Simulation summary

formula; space group; case; experiment; functional; average volume per atom [A^3/atom]
hexagonal Mg3Ir2PtIn3; P-62m, No. 189; -; -; DFT-PBEsol; 17.4
rhombohedral V3Nb3Pt2; R32, No. 155; -; -; DFT-r2SCAN; 15.5
Ti3SnC; Pm-3m; -; -; DFT-PBEsol; 14.8
open-framework Si (Si24); -; -0.8% [010] uniaxial strain; unstrained Si (Fd-3m): volume 20.02 Å³/atom (298 K, diffraction); DFT (LDA); 21.1
cubic Ti3PtN; Pm-3m, No. 221; -; -; MACE-MPA-0 (machine-learned potential); 13.7
monoclinic ScInAl2N4; C2/m, No. 12; -; -; DFT-PBEsol; 10.1
monoclinic Cu3Sn2; C2/m, No. 12; -; -; PET-OMAD-S (machine-learned potential); 16.5
Na2GeBr4; Cmmm; -; -; DFT-r2SCAN; 29.5
monoclinic YAlPAs; Cc, No. 9; -; -; WC; 21.5
hexagonal W2N; P63/mmc, No. 194; (10-10)-plane biaxial strain: +1.5%; -; r²SCAN+SOC; 12.3
tetragonal Rb2HfIBr5; I4mm, No. 107; -; -; r²SCAN+D3(BJ); 35.0
B1 ZrN; -; -; volume 11.99 Å³/atom (diffraction); DFT-PBEsol; 11.8